Simulation summary

NaHSe in R3m was studied in r2SCAN, where its computed band gap E$_{g}$ equals 3.20 eV.

Y$_{3}$Zr$_{3}$Sb$_{2}$As$_{4}$ in P$\bar{1}$ was studied in vdW-DF3-opt1, where its computed band gap E$_{g}$ equals 0.00 eV.

Within PBEsol, NaFeTiS$_{4}$ in Cm (under 2.5 GPa pressure) is found to have a magnetic moment per atom of 0.12 μB/atom.

ScRhNiIn in Imm2 was studied in SG4, where its computed band gap E$_{g}$ equals 0.00 eV.

Within PBEsol, Cs$_{2}$MgH$_{4}$ in I4/mmm is found to have a lowest ω$_{opt}$(Γ) (< 0 if imaginary) of 62.57 cm⁻¹, a mean clamped-ion dielectric constant of 3.852, a polarization-averaged long-wavelength refractive index of 1.963 and a double refraction (n$_{e}$ − n$_{o}$) of -0.073.

Within SG4, ordered Ba$_{0.5}$Ca$_{0.5}$As in P$\bar{6}$m2 (-1% uniaxial strain parallel to [1$\bar{1}$00]) (remark: without LO-TO splitting) is found to have an ω$_{max}$(Γ) of 223 cm⁻¹.

Within HSE06, Y$_{2}$Cu$_{3}$Zn in Cm is found to have a DOS within ~0.2 eV of E$_{F}$ of 0.528 states/eV per atom.

Within r2SCAN, B$_{4}$Sb$_{3}$As in P$\bar{4}$3m is found to have a cell volume per atom of 17.0 Å³/atom.

Within r2SCAN, Pt$_{2}$CuAl in Pmmm is found to have an electron-phonon coupling constant λ of 0.158 and an electron mean free path (EMFP) at room temperature of 29.32 nm.

ordered Mg$_{0.6}$Zn$_{0.4}$O in C2/m was studied in r2SCAN+D3(BJ)-ATM, where its cell volume per atom equals 9.4 Å³/atom.

Within PBEsol, Hf$_{2}$TiSnC$_{4}$ in P3m1 (remark: without LO-TO splitting) is found to have an ω$_{max}$(Γ) of 737 cm⁻¹.

CO$_{2}$ in Ibam was studied in r2SCAN-L, where its computed band gap E$_{g}$ equals 5.97 eV.

Within MS2, Sn$_{7}$Se$_{5}$Te$_{2}$ in R$\bar{3}$m (applied [11$\bar{2}$0]–[0001] shear of +4.5%) is found to have a computed band gap E$_{g}$ of 0.00 eV.

O1-NiO$_{2}$ in P$\bar{3}$m1 was studied in DD-PBE0, where its computed direct gap E$_{g}$,dir equals 2.337 eV.

Within HSE06, Hf$_{3}$VN$_{4}$ in P$\bar{6}$m2 is found to have a ΔH$_{f}$ of -1.46 eV atom⁻¹.

Within SevenNet-0 (machine-learned potential), ZrIrCu in Cmcm (under 5 GPa pressure) is found to have a cell volume per atom of 16.1 Å³/atom.

Within PET-OMAD-S (machine-learned potential), Ge2PN3 in P21 (remark: doubtful: it relaxed to a cell whose proportions differ from the given one's by over 8%) is found to have a ΔH$_{f}$ of 0.22 eV atom⁻¹.

Al$_{4}$PAs$_{2}$Sb in P$\bar{4}$2m was studied in GAM, where its cell volume per atom equals 24.6 Å³/atom.

Within PBEsol, Al$_{3}$PAsSb in C222 is found to have a hole effective mass (harmonic mean over directions) of 0.241 m_0, a polycrystalline shear modulus in the Voigt-Reuss-Hill approximation of 36.37 GPa, a Young's modulus E in the Hill approximation of 92.81 GPa, a VRH Poisson's ratio of 0.276 and a Vickers hardness (empirical model) of 5.492 GPa.

Within optB88-vdW, K2Tl3InCl6 in C2 is found to have a computed band gap E$_{g}$ of 2.77 eV.

WSe$_{3}$ in Pm$\bar{3}$m (ε$_{biax}$ = +0.8% in the (001) plane) was studied in GFN1-xTB (tight binding), where its cell volume per atom equals 29.8 Å³/atom.

Within BLYP, Sc$_{2}$RuCd$_{2}$ in I4/mmm (remark: doubtful: it relaxed to a cell whose proportions differ from the given one's by over 8%) is found to have a cell volume per atom of 21.4 Å³/atom.

Ti3Pt2Au in P4/mmm was studied in r2SCAN, where its DOS within ~0.2 eV of E$_{F}$ equals 1.140 states/eV per atom.

IrAl$_{2}$ in P$\bar{6}$2m was studied in MS-B86bl, where its ΔH$_{f}$ equals -0.78 eV atom⁻¹.

Within SevenNet-0 (machine-learned potential), V$_{5}$Ni in Cmmm is found to have a cell volume per atom of 13.1 Å³/atom.

Ag$_{2}$HgGeSe$_{4}$ in I$\bar{4}$2m was studied in HSE06, where its ΔH$_{f}$ equals -0.30 eV atom⁻¹.

Within PBEsol, LaGeTaO6 in P-31c is found to have a second-order elastic constant C$_{33}$ of 176.4 GPa, a second-order elastic constant C$_{44}$ of 55.85 GPa, a VRH Poisson's ratio of 0.331, a longitudinal sound velocity v$_{l}$ (polycrystalline) of 5.742 km/s, an isotropic aggregate V$_{S}$ of 2.885 km/s and an elastic Debye temperature θ$_{D}$ of 408.3 K.

cubic GaAs (+1.5% uniaxial strain parallel to [001]) was studied in BLYP, where its cell volume per atom equals 25.7 Å³/atom. When unstrained GaAs (F-43m) is measured, the volume is 22.59 Å³/atom (diffraction).

IrSi$_{2}$ in Cmce was studied in r2SCAN, where its ρ$_{calc}$ equals 9.356 g cm⁻³, its mean NN distance equals 2.413 Å, its cell length a equals 11.14 Å, its b-axis length equals 5.630 Å, its c equals 5.624 Å and its avg. NN distance at the Ir site (9 neighbors) equals 2.519 Å.

Within r2SCAN, Na$_{3}$LiCl$_{3}$Br in P4/mmm is found to have a ΔH$_{f}$ of -2.01 eV atom⁻¹.

Within M06-SX, NaPSe2 in R3m is found to have a computed band gap E$_{g}$ of 0.98 eV.

Within rMS-RPBEl, Pb$_{2}$VO$_{4}$ in I4/mmm is found to have a cell volume per atom of 13.9 Å³/atom.